First-principles data

Crystal	Space group	Case	Functional	Remark	Result	measured
tungstia	P-421m, tetragonal	-	r2SCAN	-	theoretical largest energy gap near the Fermi level 1.646 eV; theoretical energy gap between occupied and unoccupied states 1.646 eV	WO3 (P21/c): band gap = 2.7 eV (n-type)
lithium hexatitanate	C2/m, monoclinic	indium on the titanium site (In_Ti) (site 2 of 3), 1 of 12 replaced	r2SCAN0	doubtful	theoretical largest energy gap near the Fermi level 3.295 eV	undoped Li2Ti6O13 (C2/m): band gap = 3.52 eV (powder)
LaYIn6	P4/mmm, tetragonal	strontium on the lanthanum site (Sr_La), 1 of 4 replaced	r2SCAN	-	lattice parameter along the a axis 4.702 Å; c-axis lattice parameter 9.383 Å; average bond length at the dopant site (12 nearest neighbors) 3.355 Å; relative variation of the volume per atom 0.306 %	-
Cs2AuCuSe2	C2/m	(010) surface, 10.8 Å film	r2SCAN	-	CBM depth below vacuum 0.8 eV	-
In4Se3S	-	neutral selenium vacancy (V_Se) (site 3 of 6) in a sheet, 32-site supercell	PBEsol	doubtful	CBM depth below vacuum 4.8 eV	-
Au4Ag2Li2Cd	C2/m, monoclinic	-	r2SCAN	-	average distance from Li to its 12 nearest neighbors 2.873 Å; average distance from Cd to its 12 nearest neighbors 2.926 Å	-
MoCuAl2	Cmmm	neutral Al vacancy, 32-atom cell	r2SCAN	-	mean radial displacement of the defect's first coordination shell (positive outward) -0.054 Å; maximum host-atom displacement 0.129 Å	-
HfZrSn2S8	I-4m2	(100) surface, 8.3 Å film	r2SCAN+D3(BJ)-ATM	-	surface energy per unit area 0.4 J/m^2	-
RuAgF6	R-3, rhombohedral	-	optB88-vdW	-	maximum local spin moment 1.973 μ_B	-
chalcopyrite zinc silicon nitride	-	copper on the zinc site (Cu_Zn), 1 of 10 replaced	DD-r2SCANH	-	theoretical energy gap between occupied and unoccupied states 3.203 eV; net spin magnetic moment per cell 1 μ_B; maximum local spin moment 0.683 μ_B	-
ZrRhAs	P-62m, hexagonal	-	r2SCAN	-	cell volume per atom 17 Å³ per atom	-
(110)-oriented MnFe4Al3 surface	P4/mmm, tetragonal	9.9 Å thick	PBEsol	-	average nearest-neighbor distance ⟨d_NN⟩ 2.397 Å; film thickness (nucleus to nucleus) 8.655 Å; shortest nearest-neighbor distance 2.288 Å	-